DFT results

In experiments on SnO2 (P42/mnm), the highest zone-centre phonon is 773 cm⁻¹ (rutile (cassiterite), Raman). At the PBEsol, harmonic level, rutile SnO2 in P42/mnm shows a lowest zone-centre optic phonon wavenumber calculated with PBEsol (negative when imaginary) of 103 1/cm, a highest Γ-point phonon frequency without LO-TO splitting (PBEsol) of 733 1/cm, a minimum phonon wavenumber over wave vectors that double the unit cell (DFT-PBEsol, negative when imaginary) of 78 1/cm, a PBEsol frequency of the most unstable phonon mode (negative, or 0 if no mode is unstable) of 0 1/cm, an ω_max (PBEsol phonons) of 734 1/cm and a PBEsol mean phonon frequency ⟨ω⟩ of 368 1/cm.